Computed values

Compound	Symmetry	System	measured	Functional	Remark	Result
fcc Ir	Fm-3m	(001) surface, 11.6 Å film	work function 5.67 eV (fcc, single crystal, (001) face)	DFT-PBE	-	workfunction 5.55 eV
BaSn	Cmcm	-	a = 5.31, b = 12.485, c = 4.65 Å (diffraction, on the paper's own axes)	DFT-PBE	-	cell length a 5.354 Å; unit-cell parameter b 12.75 Å; unit cell dimension c 4.725 Å; ρ_calc 5.273 g cm⁻³; average nearest-neighbor distance ⟨d_NN⟩ 3.332 Å; shortest interatomic distance 3.005 Å
ZrSnO₄	P3̄m1	Cl_O (next to 3 Sn), 1 out of 16	-	SevenNet-l3i5+D3(BJ) (machine-learned potential)	-	substitution energy E_sub 1.65 eV
BiSbS₃	-	freestanding sheet	-	DFT (r2SCAN)	-	cell length a 3.931 Å; unit-cell parameter b 7.223 Å; thickness t measured between outermost atomic centres 6.491 Å
MnCoNi₂	Pmmm	(1 1 0)-oriented surface, 6.1 Å thick	-	DFT-PBEsol	not the ground state	workfunction 4.96 eV
Co	Fm-3m	(110) surface, 6.1 Å film	Co (Fm-3m): mean surface energy 1.95 J/m² (solid at melting point)	PET-OMat-S (machine-learned potential)	-	E_surf 2.51 J/m2
MnP-type PtGe	-	(0 1 0)-oriented surface, 5.6 Å thick	-	PET-OMAD-S (machine-learned potential)	-	E_surf 1.37 J/m2
trigonal Se	-	Cl_Se, 1 out of 27	-	DFT-PBEsol	doubtful: the k-mesh, or the interpolation on it, may be too coarse	cell length a 4.004 Å; unit cell dimension c 5.250 Å; average distance from the dopant site to its 2 nearest neighbors 2.762 Å; atomic volume change ΔΩ/Ω_0 -1.879 %
MgZn4S4Se	R3m	(11-20) surface, 3.9 Å film	-	DFT-PBEsol	-	ionization potential 5.96 eV
CuAlO₂	Pna2₁	-	-	PBEsol+U	-	theoretical E_g 1.06 eV
K2ZrO3	Pnma	neutral O interstitial, 24-atom cell, from the pure elements	-	DFT (r2SCAN)	-	defect formation enthalpy ΔH_f 0.14 eV
ordered MoS₀.₅SeTe₀.₅	P3m1	Teᵢ⁰, supercell of 24 atoms	-	r2SCAN+rVV10	-	theoretical ε(lowest unoccupied) − ε(highest occupied) 0.000 eV
TiSn3S5Se3	P3m1	neutral S-on-Sn antisite (site 1 of 3), 36-atom cell	-	PBE+D3(BJ)	-	mean outward relaxation of the nearest neighbours around the defect -0.095 Å; largest host-atom relaxation distance 0.121 Å
Pt	Fm-3m	(001) surface, 15.7 Å film	Pt (Fm-3m): work function 5.3 eV (electrode metal)	DFT-PBEsol	-	workfunction 5.79 eV
SrH2	Fm-3m	(111) surface, 10.2 Å film	-	DFT-PBEsol	doubtful: it includes the strain energy of another functional's geometry	E_surf 0.35 J/m2
Ti₅Te₂Se₂	C2/m	-	-	DFT-PBEsol	-	N(E) within ~0.2 eV of E_F 0.710 states/eV per atom
alpha-Ge	-	Hᵢ⁰, 32-atom cell, μ_i = μ_i(pure element)	-	DFT-PBE	doubtful	defect formation enthalpy ΔH_f 1.37 eV
VTaMoNbO₈	Cmm2	-	-	WC	doubtful	total magnetic moment per atom 0.39 μ_B/atom
ordered Mg₀.₇₅Zn₀.₂₅O	Pm3̄m	V_Mg⁰, 32-atom cell, μ_i = μ_i(pure element)	-	DFT (LDA)	doubtful: it includes the strain energy of another functional's geometry	defect formation enthalpy ΔH_f 8.52 eV
ordered SnSTe₀.₅Se₀.₅	P3m1	V_Sn⁰ (site 4 of 4), supercell of 36 atoms	-	DFT (LDA)	-	N(E) within ~0.4 eV of E_F 0.217 states/eV per atom
Ta₅Ge₃	I4/mcm	As_Ge (10-fold site), with 8.33% arsenic	-	DFT (r2SCAN)	-	N(E) within ~0.4 eV of E_F 0.374 states/eV per atom
NbReSi	P6̄2m	(101̄0)-oriented surface, 11.9 Å thick	-	DFT (r2SCAN)	-	N(E) within ~0.2 eV of E_F 0.449 states/eV per atom
NiSi	Pmmn	(010) surface, 14.6 Å film	-	PET-OMat-S (machine-learned potential)	-	E_surf 1.66 J/m2
L12 ScAl3	Pm-3m	Ti substituting for Sc, 25% Ti	-	r2SCAN+D3(BJ)	-	N(E) within ~0.4 eV of E_F 0.291 states/eV per atom
ZrTaCN	R3m	(112̄0)-oriented surface, 4.8 Å thick	-	DFT-PBE	-	N(E) within ~0.2 eV of E_F 0.481 states/eV per atom
rock-salt PbTe	-	(0 0 1)-oriented surface, 12.9 Å thick	bulk PbTe (rocksalt, Fm-3m): smallest direct gap 0.32 eV (300 K, direct)	WC	-	theoretical min. direct gap 0.908 eV
monoclinic HfO2	P21/c	(001) surface, 5.2 Å film	-	DFT (LDA)	-	ionization potential 7.46 eV
Fe2Ni3	R-3m	Mn substituting for Ni (next to 12 Ni), 8.33% Mn	-	DFT-PBE	-	N(E) within ~0.4 eV of E_F 1.130 states/eV per atom; spin polarization near the Fermi level -41.99 %; total magnetic moment per cell 30.28 Bohr magnetons; largest single-site spin moment (m_max) 3.223 Bohr magnetons
Zr2CN	P4/mmm	-	-	DFT-PBE	-	cell length a 3.288 Å; unit cell dimension c 13.99 Å
ZrW2	Fd-3m	neutral Zr vacancy, 24-atom cell, W-rich	-	DFT (r2SCAN)	-	defect formation enthalpy ΔH_f 6.27 eV
La₂HfTiO₇	Imma	-	-	DFT-PBEsol	-	mean atomic volume 13.3 Å^3/atom
BaAg₂TiSe₄	I222	(0 1 0)-oriented surface, 7.5 Å thick	-	MACE-MPA-0 (machine-learned potential)	-	E_surf 0.12 J/m2